{"compound": "SiGeC2", "space_group": "P-6m2", "system": "-1.5% biaxial strain in the (10-10) plane", "method": "DFT-HSE06", "theoretical min. direct gap [eV]": 2.153}
{"compound": "half-Heusler ZrNiSn", "space_group": "F-43m", "method": "WC", "theoretical min. direct gap [eV]": 0.885, "experiment": "smallest direct gap = 1.0 eV (half-Heusler, single crystal, optical reflectivity with Kramers-Kronig analysis)"}
{"compound": "HgZnSiSe2S2", "space_group": "P-4, no. 81", "system": "under biaxial strain of -3% in the (110) plane", "method": "PBE0", "theoretical min. direct gap [eV]": 2.978}
{"compound": "CdI2-type tin diselenide", "system": "under uniaxial strain of +1% in the [11-20] direction", "method": "HSE06@PBE", "theoretical min. direct gap [eV]": 1.366, "experiment": "unstrained SnSe2 (CdI2 type, P-3m1): smallest direct gap = 1.97 eV (single crystal, 77 K, allowed direct transitions, optical absorption edge)"}
{"compound": "ZnSn3O4", "space_group": "I4mm, no. 107", "system": "+2% [001] uniaxial strain, lateral dimensions fixed", "method": "HSEsol", "remark": "doubtful: the k-points may have missed a band edge, or a crossing of bands", "theoretical min. direct gap [eV]": 2.683}
{"compound": "Zn2SSe", "space_group": "P3m1, no. 156", "system": "under biaxial strain of +1.5% in the (0001) plane", "method": "GW (G0W0@PBE)", "theoretical min. direct gap [eV]": 2.794}
{"compound": "3R-indium monoselenide", "system": "under uniaxial strain of +1% in the [11-20] direction", "method": "PBE+D3(BJ)", "theoretical min. direct gap [eV]": 0.223, "experiment": "unstrained InSe (rhombohedral, R3m): smallest direct gap = 1.35 eV"}
{"compound": "In2GaAlO6", "space_group": "P-6m2, no. 187", "system": "under uniaxial strain of +1.5% in the [0001] direction", "method": "HSE06@PBE", "theoretical min. direct gap [eV]": 3.699}
{"compound": "cubic cesium lead bromide", "system": "+2% equibiaxial strain in (111), other strain components zero", "method": "DFT-HSE06", "theoretical min. direct gap [eV]": 2.429}
{"compound": "CdZnBr4", "system": "sheet, on the lattice of CdZnCl4", "method": "DFT-HSE06", "theoretical min. direct gap [eV]": 4.631}
{"compound": "RbMgBi", "space_group": "P4/nmm", "method": "DFT-r2SCAN", "theoretical min. direct gap [eV]": 0.891}
{"compound": "Al3BN4", "space_group": "Pm, no. 6", "system": "at p = 8 GPa", "method": "HSE06@PBE", "theoretical min. direct gap [eV]": 5.825}
{"compound": "Mg6ZnO7", "space_group": "R-3m, no. 166", "system": "+2.4% equibiaxial strain in (0001), other strain components zero", "method": "DFT-PBE", "theoretical min. direct gap [eV]": 3.075}
{"compound": "Cd3ZnS4", "space_group": "P-43m, no. 215", "system": "at p = 3 GPa", "method": "PBEsol0", "theoretical min. direct gap [eV]": 2.980}
{"compound": "xenotime-type scandium phosphate", "method": "PBE0+D3(BJ)-ATM", "theoretical min. direct gap [eV]": 7.648}
{"compound": "niobium pentoxide", "space_group": "P2/m, no. 10", "method": "DFT-PBE", "theoretical min. direct gap [eV]": 2.341, "experiment": "Nb2O5 (orthorhombic T-phase, Pbam): band gap = 3.42 eV (powder, UV-vis spectroscopy)"}
{"compound": "3R-molybdenum disulfide", "system": "at p = 1 GPa", "method": "HSE06@PBE", "theoretical min. direct gap [eV]": 2.459}
{"compound": "LiSrGaP2", "space_group": "I-4m2, no. 119", "system": "under uniaxial strain of +2% in the [110] direction", "method": "HSE06@PBE", "theoretical min. direct gap [eV]": 1.521}
{"compound": "24R-silicon carbide", "method": "DFT-PBE", "theoretical min. direct gap [eV]": 2.823, "experiment": "SiC (3C, F-43m): smallest direct gap = 6.0 eV (298 K)"}
{"compound": "BST50", "space_group": "P4mm, no. 99", "method": "GW (G0W0@PBE)", "theoretical min. direct gap [eV]": 3.832, "experiment": "BaSrTi2O6 (alloy, Pm-3m): smallest direct gap = 3.96 eV (film, optical transmittance)"}
{"compound": "cubic strontium zirconate", "method": "GW (G0W0@LDA)", "theoretical min. direct gap [eV]": 5.480}
{"compound": "Ba2ZrSnO6", "space_group": "P4/mmm", "system": "+1% biaxial strain in the (001) plane", "method": "WC", "theoretical min. direct gap [eV]": 2.478, "experiment": "unstrained BaZr0.5Sn0.5O3 (alloy, Pm-3m): band gap = 4.2 eV (UV-vis diffuse reflectance at room temperature)"}
{"compound": "KO3Br", "space_group": "R3m, no. 160", "system": "+2.4% [1-100] uniaxial strain, lateral dimensions fixed", "method": "DFT-PBE", "theoretical min. direct gap [eV]": 3.936}
{"compound": "InAlN2", "space_group": "P3m1, no. 156", "system": "under biaxial strain of +1.5% in the (0001) plane", "method": "HSE06@PBE", "theoretical min. direct gap [eV]": 1.764, "experiment": "Al0.5In0.5N (alloy, wurtzite, P63mc): optical gap = 2.56 eV (film, sputtered on sapphire, degenerate n-type 10^20-10^21 cm-3, Burstein-Moss shifted)"}